Computed values

Within hybrid DFT (HSE06), Ga3PAsSb (Imm2) is found to have a calculated Eg^dir of 1.261 eV.

Within hybrid DFT (HSE06), InGaAsP (Pmm2) is found to have a calculated Eg^dir of 0.645 eV.

Within rev-vdW-DF2, Ge2Bi2SeTe4 (Cm) is found to have a calculated Eg^dir of 0.387 eV.

A free-standing 2D crystal of ordered Sn0.5Ge0.5Bi2Te4 (+2% in-plane uniaxial strain perpendicular to the shortest lattice vector, other dimensions fixed) was studied in DFT-PBEsol (remark: doubtful: the gap is so narrow that the bands may be crossed or inverted), where its calculated Eg^dir equals 0.395 eV.

Within HSE06@PBE, tetragonal SrHfO3 (I4/mcm) is found to have a calculated Eg^dir of 6.006 eV. Experiment gives SrHfO3 (Pnma) a band gap of 6.1 eV (film, spectroscopic ellipsometry).

InBN2 (Pmm2) was studied in hybrid DFT (HSE06), where its calculated Eg^dir equals 1.360 eV.

Within LDA (VWN), LiAlCl4 (P-4m2) is found to have a calculated Eg^dir of 1.663 eV.

Within HSE06@PBE, BaSnO3 (Pm-3m) (on the lattice of SrSnO3) is found to have a calculated Eg^dir of 3.639 eV. Experiment gives unstrained BaSnO3 (cubic perovskite, Pm-3m) a smallest direct gap of 3.57 eV (single crystal, 300 K, STEM-EELS).

Within PBE0, ordered Ga0.5Al0.5N (P3m1) is found to have a calculated Eg^dir of 4.941 eV.

Within hybrid DFT (HSE06), TiP2S6 (Fdd2) is found to have a calculated Eg^dir of 2.437 eV.

ordered Sn0.75Ge0.25O (P2_1) was studied in DFT (LDA), where its calculated Eg^dir equals 1.157 eV.

Within GW (G0W0 from PBE), ordered Hf0.5Ti0.5O2 (P-4m2) is found to have a calculated Eg^dir of 4.058 eV.